TiIrF5 in I-4 was studied in r2SCAN+U, where its formation enthalpy equals -2.69 eV/atom. Within r2SCAN, Sr7LaTi6V2N16 in P4mm (remark: the magnetic order is undecided) is found to have a net magnetization of 0.06 μB per atom. Within r2SCAN, monoclinic CaN2SnZn in P21/m, no. 11 is found to have a mass density of 5.66 g/cm^3 and a cohesion energy of 3.81 eV/atom. Within r2SCAN, orthorhombic Ag2Ir2O5 in Cmcm, no. 63 is found to have a mass density of 10.15 g/cm^3, an energy relative to competing phases of 164 meV per atom and a cohesion energy of 4.32 eV/atom. tetragonal AlIn5Nb in P4/mbm, no. 127 was studied in r2SCAN, where its mass density equals 6.75 g/cm^3, its energy relative to competing phases equals 201 meV per atom, its cohesion energy equals 3.08 eV/atom and its electronic density of states at the Fermi level N(EF) equals 0.47 per eV per atom. Within r2SCAN+rVV10, tetragonal MgO in I4/m, no. 87 is found to have a mean atomic volume of 13.4 Å3/atom. In the lab, MgO (Fm-3m) shows a volume of 9.35 Å³/atom (300 K, diffraction). Within r2SCAN+rVV10, monoclinic HfO7Ta2 in Cm, no. 8 is found to have a formation enthalpy of -3.29 eV/atom. orthorhombic BaCdSe2 in Pnma, no. 62 was studied in r2SCAN+rVV10, where its net magnetization equals 0.00 μB per atom. Within r2SCAN, orthorhombic Fe4MnN5 in Imm2, no. 44 is found to have an energy relative to competing phases of 32 meV per atom and an electronic density of states at the Fermi level N(EF) of 0.30 per eV per atom. monoclinic IIn3Te4 in C2, no. 5 (light: sun, lifetime: 1, gap: G0W0, bands: semilocal) was studied in AMSET (on r2SCAN's bands), where its electron mobility μn in the solar cell equals 116.7 cm²/Vs and its μh in the photovoltaic cell equals 31.6 cm²/Vs. Within r2SCAN+rVV10, trigonal CSn in P-3m1, no. 164 is found to have a mean atomic volume of 22.9 Å3/atom. Sc3HfH8 in R-3m was studied in r2SCAN, where its shear modulus equals 70 GPa and its Young's modulus equals 175 GPa.